DFT results

Formula, Space group, Case, observed, Functional, Remark, Result
Cu2HgSiSe2Te2, "Fmm2, no. 42", -, -, PBEsol, -, D(E) averaged from about 0.4 eV below to about 0.4 eV above EF 0.157 states/eV per atom
CoPtNi6, P4/mmm, -, -, SOGGA, -, D(E) averaged from about 0.4 eV below to about 0.4 eV above EF 1.418 states/eV per atom; spin polarisation in the vicinity of the Fermi level -59.71 %; maximum site-projected spin moment 1.794 Bohr magnetons
Ba3Mn2S6, "Fmmm, no. 69", "point defect K_Ba (8-fold site), substitution level 1/9", -, PBEsol, -, D(E) averaged from about 0.4 eV below to about 0.4 eV above EF 0.356 states/eV per atom; spin polarisation in the vicinity of the Fermi level 67.87 %; total spin moment per cell 23.62 Bohr magnetons; maximum site-projected spin moment 3.368 Bohr magnetons
Mn3FeCoPd2Ni, "C2/m, no. 12", -, -, r²SCAN, -, D(E) averaged from about 0.4 eV below to about 0.4 eV above EF 0.510 states/eV per atom; spin polarisation in the vicinity of the Fermi level -45.67 %; maximum site-projected spin moment 3.897 Bohr magnetons
Pt3Pd3GeSi2, "P3, no. 143", -, -, LAK, -, D(E) averaged from about 0.4 eV below to about 0.4 eV above EF 0.203 states/eV per atom
MgAg2TeSe4, "Imma, no. 74", -, -, BLYP, -, D(E) averaged from about 0.4 eV below to about 0.4 eV above EF 0.333 states/eV per atom
Sb2Ga2STe3Se2, "Cm, no. 8", -, -, v2-sregTM, -, D(E) averaged from about 0.4 eV below to about 0.4 eV above EF 0.168 states/eV per atom
Ca6Pd2Ge, P31m, "Pt substituting for Pd, 1 in 6", -, HSEsol, -, D(E) averaged from about 0.4 eV below to about 0.4 eV above EF 0.464 states/eV per atom
ordered W0.5Mo1.5C, "P2, no. 3", "point defect O_i⁰, 24-atom simulation cell", -, PBEsol, -, D(E) averaged from about 0.4 eV below to about 0.4 eV above EF 0.567 states/eV per atom
La2Pd4P3, "C2, no. 5", -, -, PBEsol, -, D(E) averaged from about 0.4 eV below to about 0.4 eV above EF 0.261 states/eV per atom
PtNi5GeSi5, Pm, "neutral Ni vacancy (site 3 of 5), 24-atom cell", -, HSE06, -, D(E) averaged from about 0.4 eV below to about 0.4 eV above EF 0.221 states/eV per atom
Sr6Zn5Al, P2/m, "Ga substituting for Al, 1 in 4", -, r²SCAN, -, D(E) averaged from about 0.4 eV below to about 0.4 eV above EF 0.660 states/eV per atom
Zr2Pt3Si4, "P21/c, no. 14", -, -, PBEsol, -, D(E) averaged from about 0.4 eV below to about 0.4 eV above EF 0.355 states/eV per atom
SnSi5C3Ge3, "Pmm2, no. 25", "point defect P_C (site 1 of 3), substitution level 1/12", -, PBEsol, -, D(E) averaged from about 0.4 eV below to about 0.4 eV above EF 0.133 states/eV per atom
Ca2Au3InGa4, "P-4m2, no. 115", "point defect Tl_In, substitution level 1/4", -, HSE06, -, D(E) averaged from about 0.4 eV below to about 0.4 eV above EF 0.323 states/eV per atom
CaAu10Cu2, "P-1, no. 2", "point defect Au_Cu⁰, 26-atom simulation cell", -, HSE06, -, D(E) averaged from about 0.4 eV below to about 0.4 eV above EF 0.224 states/eV per atom
SrCa2Zn2, "P4/mbm, no. 127", "point defect Cd_Ca, 12.5% Cd-doped", -, r²SCAN, -, D(E) averaged from about 0.4 eV below to about 0.4 eV above EF 0.699 states/eV per atom
hexagonal tantalum diboride, -, -, -, HSE06, -, D(E) averaged from about 0.4 eV below to about 0.4 eV above EF 0.271 states/eV per atom
V2Mn3Ru3, "R3m, no. 160", -, -, r²SCAN, doubtful, D(E) averaged from about 0.4 eV below to about 0.4 eV above EF 0.838 states/eV per atom; spin polarisation in the vicinity of the Fermi level 8.16 %; maximum site-projected spin moment 3.760 Bohr magnetons
LaRhNiSnSb, "Cmme, no. 67", "point defect Ge_Sb, substitution level 1/6", -, r²SCAN, -, D(E) averaged from about 0.4 eV below to about 0.4 eV above EF 0.556 states/eV per atom
SrAg2Al5, "Immm, no. 71", "point defect v_Sr⁰, 32-atom simulation cell", -, HISS, -, D(E) averaged from about 0.4 eV below to about 0.4 eV above EF 0.246 states/eV per atom
Zr6RuInSi, "P-6, no. 174", -, -, WC, -, D(E) averaged from about 0.4 eV below to about 0.4 eV above EF 1.089 states/eV per atom
D019 yttrium trialuminide, "P63/mmc, no. 194", -, -, r²SCAN, -, D(E) averaged from about 0.4 eV below to about 0.4 eV above EF 0.307 states/eV per atom
L12 Fe3Pt, -, -, ordered moment = 2.7 μB (for Fe), HISS, "doubtful: the run may have ended in a false, metastable or unconverged electronic or spin state", D(E) averaged from about 0.4 eV below to about 0.4 eV above EF 0.594 states/eV per atom; spin polarisation in the vicinity of the Fermi level -74.31 %; maximum site-projected spin moment 3.290 Bohr magnetons